alpha-Zr (space group P6$_{3}$/mmc, hexagonal), (11$\bar{2}$0) face, 4.8 Å thick / PBEsol+SOC / calculated E$_{gap}$: 0.00 eV; vs experiment: bulk Zr (P63/mmc): band gap 0 eV (a metal, no gap)
MnNiZn2Te4 (space group Pmm2), under +2% of biaxial strain in the (001) plane ({001} on the underlying tetragonal axes) / PBEsol (remark: doubtful: the moment doesn't fit the electron count, so bands are partly filled on this k-mesh) / maximum atom-resolved spin moment: 3.868 μ_B
CaZn3O4 (space group Amm2), (010) surface, 3.9 Å film / PBEsol+D3(BJ) / work function Φ: 5.57 eV
beta-FeB (space group Pnma, orthorhombic) / PBE / average DOS within approximately ±0.2 eV of the Fermi level: 0.783 states/eV per atom / electron spin polarization in an energy window around E$_{F}$: -74.18 % / maximum atom-resolved spin moment: 1.204 μ_B; vs experiment: ordered moment 1.1 μB (for Fe, 4 K, magnetisation)
CaF$_{2}$ (space group Fm$\bar{3}$m, cubic), S on the F site (S$_{F}$), site fraction 1/32 / PBE+D3 (remark: doubtful: it includes the strain energy of another functional's geometry) / energy of substitution: 7.05 eV
monoclinic Ga$_{2}$O$_{3}$, (1 0 0) face, 17.9 Å thick / PBE (remark: doubtful: it includes the strain energy of another functional's geometry) / surface energy σ: 0.41 J m⁻²
CuAlTe2 (space group I-42d), (110) surface, 4.2 Å film / HSE06 / CBM depth below vacuum: 3.48 eV
HfZrSi4 (space group Pmma) / PBE / formation energy from the elements: -0.61 eV/atom
WTiO$_{4}$ (space group Imm2, orthorhombic) / PBEsol / average DOS within approximately ±0.2 eV of the Fermi level: 0.293 states/eV per atom
WMo6 (space group C2/m), (110) surface, 12.9 Å film / PBEsol / average DOS within approximately ±0.2 eV of the Fermi level: 0.777 states/eV per atom
K$_{2}$PdCl$_{6}$ (space group Fm$\bar{3}$m, cubic), (1 1 1) face, 5.7 Å thick / HSE06@PBE / ionisation energy: 7.89 eV
Pb$_{4}$SnSe$_{5}$ (space group R$\bar{3}$m, rhombohedral), (11$\bar{2}$0) face, 6.6 Å thick / LDA / CBM depth below vacuum: 4.28 eV
Ta2AsP (space group Imm2), (010) surface, 5.1 Å film / PBE / surface energy σ: 2.57 J m⁻²
zinc-blende GaAs (space group F$\bar{4}$3m, cubic), (1 1 0) face, 12.2 Å thick / HSE06@PBE / ionisation energy: 5.27 eV; vs experiment: ionisation energy 5.47 eV ((110) face, 300 K, photoelectric threshold)
Bi5SbNi6 (space group R32) / PBE / V/N: 19.7 Å³/atom
CdZn4S5 (space group R3m), (11-20) surface, 5.8 Å film / LDA / CBM depth below vacuum: 3.73 eV
SnSSe (space group P2/m, monoclinic), two-dimensional structure, number of layers: 1 / PBE+D3(BJ) / ionisation energy: 6.13 eV
Y2AuCuSb4 (space group P-4m2), neutral Y-on-Cu antisite, 32-atom cell / PBEsol / mean outward displacement of first-shell atoms from the defect site: 0.087 angstrom / maximum change in position of a host atom: 0.165 angstrom
WSiC2 (space group R3m), Al substituting for Si, 1 in 7 / MACE-MPA-0 (machine-learned potential) / energy of substitution: 0.37 eV
InGa$_{2}$Al$_{3}$N$_{6}$ (space group Cm, monoclinic), neutral Al vacancy (V$_{Al}$) (site 3 of 3), 36-site supercell, all Δμ = 0 relative to the elemental phases / rSCAN (remark: doubtful: it includes the strain energy of another functional's geometry) / formation enthalpy: 9.48 eV
CaAl2Si2-type BaCd$_{2}$As$_{2}$, (10$\bar{1}$1) face, 6.9 Å thick / HSE06@PBE / CBM depth below vacuum: 3.43 eV
SrZn2Ag (space group P4/mmm), (110) surface, 4.9 Å film / r2SCAN / work function Φ: 3.03 eV
TaWC (space group P3m1, trigonal), Si on the C site (Si$_{C}$), site fraction 1/9 / PBEsol / energy of substitution: 3.49 eV
Li$_{4}$Mg (space group C2/m, monoclinic), (1 0 0) face, 13.7 Å thick / PBE / calculated E$_{gap}$: 0.00 eV
HfWTi$_{2}$O$_{8}$ (space group Cmm2, orthorhombic), neutral Ti vacancy (V$_{Ti}$) (site 2 of 2), 24-site supercell, all Δμ = 0 relative to the elemental phases / PBEsol / formation enthalpy: 3.65 eV
SiGe (space group P1), neutral Ge interstitial, 48-atom cell, Ge-rich / r2SCAN (remark: doubtful) / formation enthalpy: 4.36 eV
YNbO$_{4}$ (space group P2/c, monoclinic), (0 0 1) face, 10.5 Å thick / HSE06@PBE / calculated E$_{gap}$: 5.53 eV; vs experiment: bulk YNbO4 (monoclinic fergusonite, C2/c): band gap 4.55 eV (powder, UV-vis diffuse reflectance)
Hf$_{2}$Nb$_{2}$Mo$_{2}$C$_{5}$ (space group Cm, monoclinic) / SevenNet-0 (machine-learned potential) / bulk elastic modulus: 233 GPa
Ge4SSeTe2 (space group P21/m) / HSE06 / calculated smallest direct gap: 0.837 eV
BiSb$_{5}$Se$_{3}$Te$_{6}$ (space group Cm, monoclinic), neutral Cu interstitial defect (Cu$_{i}$), 45-site supercell, all Δμ = 0 relative to the elemental phases / PBEsol+D3(BJ) (remark: doubtful: it includes the strain energy of another functional's geometry) / formation enthalpy: 0.79 eV
γ-Ge3N4 (space group Fd-3m), neutral Ge vacancy (4-fold site), 28-atom cell, N-rich / r2SCAN (remark: doubtful: it includes the strain energy of another functional's geometry) / formation enthalpy: 8.31 eV
fluorite-type PtAl$_{2}$ (space group Fm$\bar{3}$m, cubic), (1 1 0) face, 8.4 Å thick / PBEsol / average DOS within approximately ±0.2 eV of the Fermi level: 0.398 states/eV per atom